Simulation summary

crystal, symmetry, case, theory, computed smallest direct gap [eV], measured
ordered Ge₀.₅Si₂.₅N₄, I4̄, "+3% biaxial strain parallel to (001), zero out-of-plane strain", GFN1-xTB (tight binding), 3.127, -
ordered Ba₀.₅Sr₀.₅PbO₃, Imm2, +3% shear deformation between [100] and [010], WC, 0.411, -
SrCaHf2O6, Fm-3m, -, PBE0, 6.062, -
Pb₃Zr₂TiO₉, Pm, -, HSE06, 4.134, -
ordered Mg₀.₂₅Cd₀.₂₅Zn₀.₅O, P3m1, P = 4 GPa, HSE06@PBE, 2.062, -
ordered Cd₀.₂₅Zn₀.₇₅S, P3m1, "biaxial ε∥ = -0.75%, (101̄0) plane", PBEsol, 1.396, "Cd0.25Zn0.75S (alloy, P63mc): band gap 3.2 eV (film, optical absorption)"
GeSi₂, P3m1, -, B3LYP, 2.179, -
MgZn₂O₃, P3̄m1, "+4.5% biaxial strain parallel to (0001), zero out-of-plane strain", PBE+D3(BJ), 1.534, "MgZn2O3 (alloy, P63mc): band gap 3.99 eV (film, optical transmission)"